Calculated properties

HgSO$_{4}$ (Pmn2$_{1}$, No. 31)
functional: HSE06+D3
calculated VBM–CBM gap: 3.33 eV
experiment: band gap 4.13 eV (298 K, UV-Vis-NIR transmittance)

Cs$_{6}$Pb$_{2}$O$_{5}$ (C2/m, No. 12)
functional: DD-r2SCANH with spin-orbit coupling
calculated VBM–CBM gap: 3.86 eV

PbSbO$_{2}$Br (I4mm, No. 107)
functional: QSGW
calculated VBM–CBM gap: 3.29 eV
experiment: PbSbO2Br (alloy, I4/mmm): band gap 2.67 eV (UV/Vis diffuse reflectance)

InOBr (P4/nmm)
functional: HSE06
calculated VBM–CBM gap: 2.14 eV

ReIr$_{2}$B$_{2}$ (I4/mmm, No. 139)
functional: LDA
calculated VBM–CBM gap: 0.00 eV

LaYTe$_{3}$ (Fddd, No. 70)
functional: r2SCAN+rVV10
calculated VBM–CBM gap: 0.98 eV

CaYCuI$_{6}$ (P312, No. 149)
functional: DD-r2SCANH with spin-orbit coupling
calculated VBM–CBM gap: 3.79 eV

ZnHfF$_{6}$ (R$\bar{3}$, No. 148)
functional: r2SCAN+rVV10
calculated VBM–CBM gap: 6.83 eV

LuRuGa (Pnma)
functional: r2SCAN
calculated VBM–CBM gap: 0.00 eV

K$_{3}$BP$_{2}$ (Immm, No. 71)
functional: GW (G₀W₀@r2SCAN)
calculated VBM–CBM gap: 3.03 eV

ThPtGe (F-43m)
functional: r2SCAN+rVV10
calculated VBM–CBM gap: 0.37 eV

AlB2-type BaGa$_{2}$ (P6/mmm, No. 191)
functional: PBE
calculated VBM–CBM gap: 0.00 eV

CsHgSbSe$_{3}$ (P2$_{1}$/c, No. 14)
functional: HSE06
calculated VBM–CBM gap: 1.92 eV
experiment: CsHgSbSe3 (orthorhombic): band gap 1.65 eV

NaTi$_{2}$S$_{4}$ (R3m, No. 160)
functional: vdW-DF-cx
calculated VBM–CBM gap: 0.00 eV

Ca2LaVO6 (Cmc21)
functional: HSE06
calculated VBM–CBM gap: 4.05 eV

MgMoO4·H2O (C2/c)
functional: r2SCAN
calculated VBM–CBM gap: 4.58 eV

NbRuBi (I4mm, No. 107)
functional: HSE06
calculated VBM–CBM gap: 0.00 eV

Y2RhSi3 (P6/mmm)
functional: r2SCAN
calculated VBM–CBM gap: 0.00 eV

LuOAt (C2/m, No. 12)
functional: HSE06+D3
calculated VBM–CBM gap: 3.31 eV

GaAlS3 (Cc)
functional: HSE06
calculated VBM–CBM gap: 3.46 eV

LuMgHfN$_{3}$ (Imm2, No. 44)
functional: HSE06
calculated VBM–CBM gap: 1.47 eV

hexagonal InN
functional: HSE06
calculated VBM–CBM gap: 0.71 eV
experiment: band gap 0.7 eV (photoluminescence)

Lu$_{2}$O$_{2}$ICl (P4mm, No. 99)
functional: HSE06
calculated VBM–CBM gap: 4.13 eV

LiAl2PN4 (I-42m)
functional: HSE06
calculated VBM–CBM gap: 4.38 eV

AlGeSe (R$\bar{3}$m, No. 166)
functional: HSE06
calculated VBM–CBM gap: 1.32 eV

Tl$_{2}$PdSe$_{2}$ (Pbam, No. 55)
functional: r2SCAN+rVV10
calculated VBM–CBM gap: 0.00 eV

ErLuCl$_{6}$ (C2/c, No. 15)
functional: r2SCAN+rVV10
remark: 4f levels left out
calculated VBM–CBM gap: 5.22 eV

HfCoGa$_{5}$ (I4/mmm, No. 139)
functional: r2SCAN
calculated VBM–CBM gap: 0.00 eV

Cs$_{4}$S$_{7}$ (P1, No. 1)
functional: HSE06
calculated VBM–CBM gap: 2.77 eV

HfS$_{2}$Cl$_{2}$ (P$\bar{1}$, No. 2)
functional: HSE06+D3
calculated VBM–CBM gap: 2.64 eV

Pd2Pb2Ge (Cmc21)
functional: r2SCAN+rVV10
calculated VBM–CBM gap: 0.00 eV

MgAl$_{2}$Se$_{2}$S$_{2}$ (R$\bar{3}$m, No. 166), start: r²SCAN
functional: GW (G₀W₀@r2SCAN)
calculated VBM–CBM gap: 2.56 eV